Crystal	Symmetry	Case	Theory	Remark	Result	experiment
Mg2PtAg	P4/mmm	+1.8% shear strain between [100] and [001]	PBEsol	doubtful	elastic strain energy 1.223 meV atom⁻¹	-
monoclinic Ga$_3$AlN$_4$	Pm, #6	-3% biaxial (001) strain at constant perpendicular cell length	PBE	-	m$_h$* (harmonic average over directions) 0.582 m₀; elastic strain energy 29.95 meV atom⁻¹; average in-plane stress (σ$_{xx}$ + σ$_{yy}$)/2 (tensile > 0) -14.65 GPa	-
rhombohedral MgSiN$_2$	R3m, #160	biaxial ε$_∥$ = -3%, (0001) plane	PBE	without LO-TO splitting	highest phonon wavenumber at q = 0 (without LO–TO splitting) 1062 1/cm	unstrained MgSiN2 (wurtzite-derived orthorhombic, Pna21): highest zone-centre phonon = 1026 cm⁻¹ (powder, Raman)
monoclinic Ag$_2$BrI	C2/m, #12	sheared by +1.2% between the [010] and [100] axes	GFN1-xTB (tight binding)	-	CBM effective mass 0.42 m₀	-
Mg3SSeTe	P3m1	+0.5% uniaxial strain along [11-20]	PBE	-	lattice parameter a 4.275 angstrom; lattice constant c 10.54 angstrom; density 3.090 g cm⁻³; nearest-neighbor distance averaged over all atoms 2.567 angstrom; shortest Te nearest-neighbour distance 2.732 angstrom; largest Te–ligand distance in the first coordination shell 2.805 angstrom	-
WSSe	-	atomically thin sheet, both in-plane lattice constants changed by +1.5%	CHGNet 0.3.0 (machine-learned potential)	-	softest optical mode frequency at q = 0 (negative if unstable) 157.4 1/cm	-
trigonal Te	P3121	+1.5% biaxial strain in the (10-10) plane	revPBE+D3(BJ)	-	elastic strain energy 3.344 meV atom⁻¹; average in-plane stress (σ$_{xx}$ + σ$_{yy}$)/2 (tensile > 0) 1.157 GPa	-
rhombohedral TaTi$_4$C$_5$	R$\bar{3}$m, #166	uniaxial strain ε = +1.5% along [0001]	r2SCAN	-	volume per atom 10.5 A^3/atom	-
cubic Cr$_3$GaO	Pm$\bar{3}$m, #221	at 5 GPa	vdW-DF-cx	-	softest optical mode frequency at q = 0 (negative if unstable) -49.46 1/cm	-
rhombohedral Zr$_5$Al$_2$C$_3$	R$\bar{3}$m, #166	+1.6% biaxial (11$\bar{2}$0) strain at constant perpendicular cell length	PBEsol	-	nearest-neighbor distance averaged over all atoms 2.441 angstrom; shortest C nearest-neighbour distance 2.247 angstrom; largest C–ligand distance in the first coordination shell 2.397 angstrom	-
cubic Laves phase ScAl$_2$	-	-	SCAN	doubtful: it includes the strain energy of another functional's geometry	E$_{form}$ -0.52 eV/atom	formation enthalpy = -141.6 kJ/mol (reaction calorimetry)
hexagonal InGaSe$_2$	P6$_3$mc, #186	-	PBE+D3(BJ)	-	bulk modulus B 29 GPa	-
monoclinic MnFe$_2$Ni$_3$	P2/m, #10	biaxial ε$_∥$ = +1%, (001) plane	PBE	-	volume per atom 11.8 A^3/atom	-
AgSbCl4	P-1	-	vdW-DF-C09	-	theoretical bandgap energy 0.00 eV	-
orthorhombic Fe$_3$Co$_3$Pb$_2$C$_2$	Pmmm, #47	biaxial ε$_∥$ = +0.5%, (100) plane	PBEsol	-	electronic DOS in a window of about ±0.2 eV centered on the Fermi energy 1.002 states/eV per atom; spin polarization P close to the Fermi level -17.45 %; max. atomic spin moment m$_s$ 1.581 μ_B; elastic strain energy 0.109 meV atom⁻¹; average in-plane stress (σ$_{xx}$ + σ$_{yy}$)/2 (tensile > 0) 1.440 GPa	-
trigonal TaSnSe$_4$	P$\bar{3}$m1, #164	-	vdW-DF	doubtful	electronic DOS in a window of about ±0.4 eV centered on the Fermi energy 0.551 states/eV per atom	-